We ran SevenNet-0 (machine-learned potential) on Sn2SeTe (R-3m) and found that its volume per atom is 30.2 Å3/atom.
When orthorhombic RuCo2PtSi8 (#47) is calculated with MACE-MPA-0 (machine-learned potential), the lowest q = 0 optical phonon frequency ν_opt (minus sign if imaginary) is 53.72 cm-1.
We ran PET-OMat-S (machine-learned potential) on SbAgSn2Al2 (P-6m2) and found that its shear modulus (VRH average) is 6.74 GPa, its Young's modulus (Voigt–Reuss–Hill average) is 19.39 GPa, its C11 is 72.15 GPa, its C12 is 64.15 GPa, its C13 is 50.03 GPa and its C33 is 48.22 GPa.
We ran DFT (LDA) on PbGe2SnTe5 (P3m1) (at 0.5 GPa) (remark: doubtful) and found that its electronic DOS in a window of about ±0.2 eV centered on the Fermi energy is 0.509 states/eV per atom.
When orthorhombic Na2TeO3 (#28) (+0.75% [100] uniaxial strain) is calculated with DFT (PBEsol), the maximum first-shell bond length around sodium is 2.510 angstrom and the strain averaged over the two transverse directions is -0.182 %.
We ran DFT (PBEsol) on hexagonal Tl3ClBr2 (#187) and found that its lowest q = 0 optical phonon frequency ν_opt (minus sign if imaginary) is 26.06 cm-1.
When hexagonal LaN (#186) (keeping the AcN lattice) is calculated with DFT (PBEsol), the lowest q = 0 optical phonon frequency ν_opt (minus sign if imaginary) is 91.03 cm-1.
We ran PBE+U on CaFe2Al2O7 (R-3c) and found that its maximum site-projected spin moment is 4.210 μ_B.
When trigonal In3Ga2AlP6 (#156) (+2.4% biaxial (0001) strain at constant perpendicular cell length) is calculated with HSE06@PBE, the calculated bandgap energy is 1.31 eV.
We ran DFT (PBE) on tetragonal Zr3TiN4 (#123) ((001) biaxial strain, ε = +0.75%) and found that its volume per atom is 11.7 Å3/atom.
When Al2InGa3As6 (P31m) is calculated with DFT (r2SCAN), the harmonic average of the effective mass of holes over crystal directions is 0.179 m0.
When Ag2CuClBr2 (P3m1) is calculated with PET-OMat-S (machine-learned potential), the ΔHf is -0.39 eV/atom.
When trigonal Cu2CdSiO4 (#164) is calculated with DFT (PBE), the volume per atom is 12.5 Å3/atom.
When cubic YF3 (#221) is calculated with r²SCAN+SOC, the volume per atom is 20.6 Å3/atom. Experiment gives YF3 (Pnma) a volume of 11.96 Å³/atom (diffraction).
We ran SevenNet-l3i5 (machine-learned potential) on tetragonal ZrTiO4 (#119) (remark: without LO-TO splitting) and found that its maximum zone-center phonon frequency (no LO-TO splitting) is 637 cm-1. Experiment gives ZrTiO4 (alloy, Pbcn) a highest zone-centre phonon of 799 cm⁻¹ (Raman spectroscopy).
When wurtzite InSb ((0001) biaxial strain, ε = +0.8%) is calculated with DFT (PBE) (remark: without LO-TO splitting), the maximum zone-center phonon frequency (no LO-TO splitting) is 162 cm-1. In the lab, unstrained InSb (zincblende, F-43m) shows a highest zone-centre phonon of 179.6 cm⁻¹ (300 K, polarized micro-Raman).
We ran DFT (PBEsol) on an isolated sheet of PbSe (uniaxial strain εyy = -0.5%, y in-plane and ⊥ shortest lattice vector) and found that its ionization energy is 4.39 eV.
When monoclinic Sc4GaAl3N8 (#6) is calculated with PET-OMAD-S (machine-learned potential), the ΔHf is -1.50 eV/atom.
We ran DFT (PBEsol) on Ce2AuO4 (I4/mmm) and found that its volume per atom is 14.2 Å3/atom.
When Ni2GaAl2Pb5 (Imm2) is calculated with DFT (PBE), the ΔHf is 0.07 eV/atom.
When cubic TiAl3 is calculated with DFT (PBEsol), the C44 is 83.48 GPa, the Poisson's ratio from the Hill-averaged bulk and shear moduli is 0.227, the polycrystalline longitudinal elastic wave velocity vl is 7.813 km s⁻¹, the polycrystalline shear wave velocity is 4.644 km s⁻¹ and the Debye temperature from elastic constants is 615.4 K. Experiment gives TiAl3 (I4/mmm) a Poisson's ratio of 0.18. Experiment gives TiAl3 (I4/mmm) a Debye temperature of 681 K (single crystal, 295 K, from elastic constants, ultrasonic velocities).
We ran DFT (PBE) on cubic Ni2MgGe (#225) (remark: doubtful) and found that its lowest q = 0 optical phonon frequency ν_opt (minus sign if imaginary) is 120.6 cm-1.
When hexagonal CrTaSe4 (#187) is calculated with rev-vdW-DF2 (remark: doubtful), the unit-cell parameter a is 3.336 angstrom, the unit cell dimension c is 12.74 angstrom, the mass per unit volume is 7.425 g/cc and the mean NN distance is 2.523 angstrom.
When monoclinic Mg5HgSTe2Se3 (#8) ((100) biaxial strain, ε = -1.2%) is calculated with DFT (PBEsol), the maximum first-shell bond length around sulfur is 2.496 angstrom and the out-of-plane strain normal to (100) is 1.424 %.
We ran CHGNet 0.3.0 (machine-learned potential) on orthorhombic HfTiO4 (#31) (+3% [010] uniaxial strain) and found that its volume per atom is 18.3 Å3/atom.
We ran DFT (PBE) on tetragonal La2TiVO6 (#123) and found that its ΔHf is -3.06 eV/atom.
When trigonal In6Sb5N (#157) ((0001) biaxial strain, ε = -1.2%) is calculated with rev-vdW-DF2, the electronic DOS in a window of about ±0.4 eV centered on the Fermi energy is 0.108 states/eV per atom.
We ran DFT (PBE) on an isolated sheet of MgGeSe3 and found that its electronic DOS in a window of about ±0.2 eV centered on the Fermi energy is 0.418 states/eV per atom.
We ran DFT (LDA) on CSi2 (Imma) and found that its ΔHf is 0.43 eV/atom.
We ran PET-OMat-S (machine-learned potential) on an isolated sheet of Ga2SeS (-2% equibiaxial in-plane strain) and found that its lowest q = 0 optical phonon frequency ν_opt (minus sign if imaginary) is 62.26 cm-1.
When tetragonal HfZrS4 (#115) is calculated with DFT (LDA), the volume per atom is 19.5 Å3/atom.
When SrCaPb2O6 (Imm2) is calculated with DFT (LDA), the harmonic average of the effective mass of holes over crystal directions is 0.963 m0.